CoAu2Ag (C2/m) (-0.8% uniaxial strain along [100]) was studied in PET-OMat-S (machine-learned potential), where its volume per atom equals 16.4 Å³/atom. TiCo6Ge6 (P6/mmm) (-4.5% biaxial strain in the (0001) plane) was studied in MACE-MPA-0 (machine-learned potential), where its volume per atom equals 12.3 Å³/atom. Within PET-OMat-S (machine-learned potential), ordered FeGe1.5Si0.5 (#42) is found to have a volume per atom of 14.0 Å³/atom. Within MS2, antifluorite PbMg2 (at 4 GPa) is found to have a volume per atom of 24.5 Å³/atom. As measured, PbMg2 (Fm-3m) at ambient pressure has a volume of 26.38 Å³/atom (293 K, diffraction). GeSe (#186) was studied in rVV10, where its volume per atom equals 29.8 Å³/atom. When GeSe (Pnma) is measured, the volume is 22.57 Å³/atom (diffraction). Zn2SeTe (P3m1) (+0.75% biaxial strain in the (11-20) plane) was studied in PET-OMat-S (machine-learned potential), where its volume per atom equals 26.9 Å³/atom. Within PBEsol, ordered In0.2Ga0.8As (#82) is found to have a volume per atom of 23.7 Å³/atom. Within WC, GeSb2Te4 (#119) (at 1 GPa) is found to have a volume per atom of 30.9 Å³/atom. Within revTPSS, TaGe (#216) is found to have a volume per atom of 24.3 Å³/atom. Within MACE-MPA-0 (machine-learned potential), ordered MgSe0.25Te0.75 (#115) (ε_biax = +1.5% in the (100) plane) is found to have a volume per atom of 32.9 Å³/atom. Within PBEsol, CaF2-type CoSi2 (ε_biax = +3% in the (001) plane) is found to have a volume per atom of 12.9 Å³/atom. Experiment gives unstrained CoSi2 (Fm-3m) a volume of 12.87 Å³/atom (diffraction). SiO2 (#1) (ε_biax = -1% in the (001) plane) was studied in PBEsol, where its volume per atom equals 17.2 Å³/atom. In experiments on unstrained SiO2 (P1), the volume is 14.74 Å³/atom (diffraction).